Calculated properties

orthorhombic Os4CdB4Pb in Cmmm
functional: DFT-PBE
E_f: 0.30 eV per atom

tetragonal Sr2HfZrO6 in I4/m, +1.6% equibiaxial strain in (001), other strain components zero
functional: DFT-PBEsol
electron band mass: 0.64 mₑ

monoclinic Pt8Ge3Si5 in Pm, -1% (001) biaxial strain
functional: DFT-PBE
DOS within ~0.4 eV of EF: 0.278 states/eV per atom
energy relative to the unstrained structure: 2.664 meV/atom
average in-plane stress (tensile positive): -2.407 GPa

β-pyrochlore RbOs2O6, under uniaxial strain of -3% in the [001] direction
functional: DFT-PBE
DOS within ~0.4 eV of EF: 0.597 states/eV per atom

rhombohedral Al8P7As in R3m
functional: DFT-PBE
a-axis lattice constant: 3.912 angstrom
cell parameter along the c axis: 76.68 angstrom
theoretical density: 2.488 g/cc
average nearest-neighbor distance: 2.388 angstrom
minimum first-shell distance around As: 2.431 angstrom
longest As–neighbour distance in the first coordination sphere: 2.473 angstrom

rhombohedral GaS in R3m, at the lattice parameters of GaSe
functional: PBE+D3(BJ)
electron band mass: 0.18 mₑ

rhombohedral InGaAl2O6 in R3, 7.5 GPa
functional: DFT (LDA)
harmonic mean of the directional hole effective masses: 1.794 mₑ

trigonal Fe2Co7Pd in P3m1
functional: DFT (r2SCAN)
net magnetic moment μ: 1.85 μB/atom

Ag3As in Pm-3m
functional: DFT (LDA)
DOS within ~0.2 eV of EF: 0.303 states/eV per atom

monoclinic HfZrTi2Si4 in Pm, +1.2% (001) biaxial strain
functional: DFT-PBEsol
average volume per atom: 16.1 Å^3/atom

orthorhombic Al4PAs3 in Pmm2, +0.75% (001) biaxial strain
functional: DFT-PBE
harmonic mean of the directional hole effective masses: 0.262 mₑ

W2Mo2S5Se3, 2D form, +3.6% in-plane uniaxial strain perpendicular to the shortest lattice vector
functional: MS2
harmonic mean of the directional hole effective masses: 2.121 mₑ

trigonal CaMg2Bi2 in P-3m1
functional: PET-OMat-S (machine-learned potential)
stiffness matrix element C44: 20.94 GPa
Poisson's ratio from the Hill-averaged bulk and shear moduli: 0.254
longitudinal wave speed cL in a polycrystal: 3.361 km/s
polycrystalline shear wave velocity: 1.929 km/s
Debye characteristic temperature from elastic data: 203.4 K

TlF, 2D form
functional: DFT-PBEsol
CBM depth below vacuum: 2.35 eV

monoclinic Hf2ZrGeSi2N8 in C2, under uniaxial strain of -1% in the [010] direction
functional: DFT-PBEsol
calculated band-gap energy: 1.69 eV

BP, 2D form
functional: DFT-PBE
ionisation energy: 5.31 eV

TaPtS4 in P2/m, at 1 GPa
functional: PBE+D3(BJ)
DOS within ~0.2 eV of EF: 0.562 states/eV per atom

HgAl2S4 in I-4
functional: DFT (r2SCAN)
calculated minimum direct band gap: 2.611 eV

monoclinic LaTi3Si4 in Pm, -1.2% (010) biaxial strain
functional: DFT (LDA)
average volume per atom: 16.6 Å^3/atom

zinc-blende CdTe in F-43m
functional: PW91
average volume per atom: 35.7 Å^3/atom
observed: volume 34.01 Å³/atom (diffraction)

trigonal InGaSe2 in P-3m1
functional: PBE+D3(BJ)
remark: without LO-TO splitting
highest optical phonon frequency at Γ: 264 cm-1

A-site-ordered perovskite CaCu3Ti4O12, +1.5% (001) biaxial strain
functional: DFT-PBE
theoretical density: 4.813 g/cc
average nearest-neighbor distance: 2.017 angstrom
minimum first-shell distance around Ca: 2.612 angstrom
longest Ca–neighbour distance in the first coordination sphere: 2.657 angstrom
strain perpendicular to the (001) plane: -0.924 %

tetragonal Sc3GaN4 in P4/mmm
functional: PBE0+D3(BJ)-ATM
calculated minimum direct band gap: 1.940 eV

orthorhombic SrAl2HfO6 in Imm2
functional: DFT-PBEsol
calculated minimum direct band gap: 4.116 eV

CsNiCl3-type CsCdBr3, under uniaxial strain of +2% in the [11-20] direction
functional: HSE06@PBE
calculated minimum direct band gap: 3.960 eV
observed: unstrained CsCdBr3 (P63/mmc): optical gap 4.1 eV (experimental value quoted from earlier work)

rhombohedral Cs2GeCl3I3 in R3m
functional: DFT-PBE
average volume per atom: 41.4 Å^3/atom

hexagonal Ta2InC in P63/mmc
functional: DFT-PBE
average volume per atom: 15.8 Å^3/atom

monoclinic PtNi7Si8 in Cm, 2.5 GPa
functional: rev-vdW-DF2
average volume per atom: 12.4 Å^3/atom

monoclinic GaAlO3
functional: DFT (LDA)
remark: doubtful: it includes the strain energy of another functional's geometry
E_f: -2.73 eV per atom

orthorhombic SnSiO4 in Cmmm, -3% (100) biaxial strain
functional: rigid-ion Morse (force field)
energy relative to the unstrained structure: 25.43 meV/atom
average in-plane stress (tensile positive): -14.06 GPa

Co4NiSi10 in Immm, at 4 GPa
functional: DFT (r2SCAN)
a-axis lattice constant: 3.737 angstrom
cell parameter along the b axis: 5.281 angstrom
cell parameter along the c axis: 18.70 angstrom
theoretical density: 5.176 g/cc
average nearest-neighbor distance: 2.276 angstrom
minimum first-shell distance around Si: 2.267 angstrom

hexagonal Ta2NbV3N6 in P-6
functional: DFT-PBE
remark: doubtful: the average over energy may be far from the value at the Fermi level itself, and can even change the other way
DOS within ~0.4 eV of EF: 0.243 states/eV per atom